When In4AlP3Sb2 (space group Imm2, no. 44) is calculated with PBEsol (remark: doubtful: the gap is so narrow that the bands may be crossed or inverted), the calculated smallest direct gap is 0.047 eV.
When Pb3SeTe2 (space group P-3m1, no. 164) is calculated with DD-r2SCANH, the calculated smallest direct gap is 1.039 eV.
When Al2GaSe3 (space group C2/m) (on the lattice of Al2GaS3) is calculated with r2SCAN+D3(BJ), the calculated smallest direct gap is 2.133 eV.
When Kr (solid, Fm-3m) is measured, the band gap is 11.61 eV. We ran B3PW91 on Kr (space group Fm-3m, no. 225) and found that its calculated smallest direct gap is 9.217 eV.
When Rb3AlF6 (space group I4/mmm, no. 139) (lattice fixed to that of Cs3AlF6) is calculated with evGW0@PBEsol, the calculated smallest direct gap is 9.246 eV.
Experimentally, MgSiO3 (enstatite, Pbca) has a band gap of 8.8 eV (300 K, normal-incidence specular reflectance). When MgSiO3 ilmenite is calculated with DD-RSH-CAM, the calculated smallest direct gap is 10.35 eV.
When Ag2YGaGeO6 (space group C2, no. 5) is calculated with PBEsol, the calculated smallest direct gap is 1.441 eV.
We ran PBEsol on Y6ScInN8 (space group P2/m, no. 10) and found that its calculated smallest direct gap is 0.402 eV.
We ran OFR2 on C14H12Cl6Si2 (space group P-1, no. 2) ((001) in-plane biaxial strain of +1.5%) and found that its calculated smallest direct gap is 4.245 eV.
In experiments on C24H16 (P21), the optical gap is 2.21 eV (film, UV-vis absorption onset). We ran HISS on C24H16 (space group P2_1, no. 4) (at p = 2 GPa) and found that its calculated smallest direct gap is 1.403 eV and its hole mass (harmonic mean over directions) is 1.986 m_e.
When Ga4AlInN6 (space group Cmmm, no. 65) (+1.6% axial strain in the [001] direction) is calculated with evGW0@r2SCAN, the calculated smallest direct gap is 2.610 eV.
When C2N2Te4 (space group P21/c) is calculated with HISS, the calculated smallest direct gap is 2.102 eV.